CaPbCl4 (space group P4/mmm) by HSE06 => theoretical smallest direct gap 5.061 eV
monoclinic HgBr₃ (space group C2, no. 5) by WC (remark: doubtful: it includes the strain energy of another functional's geometry) => energy of formation -0.48 eV/atom
monoclinic SnBrI₃ (space group P2₁, no. 4), at 1 GPa by HSE06+D3(BJ) => theoretical band gap 2.50 eV
monoclinic NiPdTe₄ (space group P2/m, no. 10), +2.25% shear strain between [001] and [010] by rVV10 => density of states within about 0.2 eV of the Fermi level 0.525 states/eV per atom, energy relative to the unstrained cell 1.452 meV/atom, shear stress 0.820 GPa
AuAs3O8 (space group C2/m) by HSE12s => mean electron mass 0.49 m_e
tetragonal Sn₃AgEu (space group I4mm, no. 107) by PBEsol (remark: without LO-TO splitting) => top optical phonon 188 cm-1
rhombohedral MoVF₆ (space group R3̄, no. 148), +0.75% uniaxial strain along [11-20] by HISS => lowest optical phonon at the zone centre (negative if imaginary) 93.33 cm⁻¹
monoclinic ZnBaH₂O₂At₂ (space group Cm, no. 8) by r2SCAN => mean electron mass 0.30 m_e
tetragonal ZnBeMg₂Se₄ (space group I4̄2m, no. 121) by PET-MAD-S 1.6+D3(BJ) (machine-learned potential) => elastic constant C44 32.17 GPa, Poisson's ratio (Hill average) 0.309, longitudinal speed of sound in a polycrystal 4.767 km/s, transverse speed of sound in a polycrystal 2.505 km/s, elastic Debye temperature 295.4 K
trigonal Pt₂TiS₃Se₃ (space group P3m1, no. 156) by r2SCAN+D3(BJ) => density 7.011 g/cm³, mean distance to the nearest neighbour 2.457 Å, lattice constant a 3.571 Å, lattice constant c 16.54 Å, mean distance from the Ti site to its 6 nearest neighbours 2.554 Å
rhombohedral indium monosulfide (InS) (space group R3̄m, no. 166) by rev-vdW-DF2 => energy relative to the Pnnm structure 19.59 meV/atom
ε-indium monoselenide (space group P6̄m2, no. 187), +1.5% uniaxial strain along [11-20], other dimensions held by HSE06+D3 => theoretical smallest direct gap 1.100 eV, energy relative to the unstrained cell 1.364 meV/atom, uniaxial stress, positive in tension 0.980 GPa; vs measured: unstrained InSe (P-6m2): band gap = 1.31 eV (4 K, near-band-edge photoluminescence peak)